Simulation summary

Task: estimate the DFT (LDA) result for zinc-blende Si0.5Ge0.5.
Answer: volume 21.1 Å³ per atom

Task: estimate the r2SCAN+D3(BJ)-ATM result for rock-salt burnt lime in Fm-3m, #225.
Answer: volume 13.6 Å³ per atom
Experiment gives it a volume of 13.91 Å³/atom (diffraction).

Q: What does optB88-vdW give for RbAlSe2 in I4/mcm, #140?
A: The volume is 28.2 Å³ per atom.

Task: estimate the DFT (r2SCAN) result for In2GaN3 in Cmc21, #36.
Answer: volume 14.1 Å³ per atom

Q: What does DFT (r2SCAN) give for EuVNiAs2 in I-4m2, #119?
A: The volume is 18.9 Å³ per atom.

Q: What does DFT-PBEsol give for Sr2TiRuO6 in I4/m, #87 (at 5 GPa)?
A: The volume is 11.5 Å³ per atom.

Q: What does PET-OMat-S (machine-learned potential) give for Mg5CdO6 in P2/m, #10?
A: The volume is 10.4 Å³ per atom.

Task: estimate the SOGGA result for MgAg2SnS4 in P-42m, #111.
Answer: volume 22.9 Å³ per atom